We ran PBE+D3 on NiAs-type PtSn and found that its formation energy is -0.6 eV/atom. Experimentally, PtSn (P63/mmc) has a formation enthalpy of -117.2 kJ/mol, or -0.6071 eV/atom (298 K, direct calorimetry).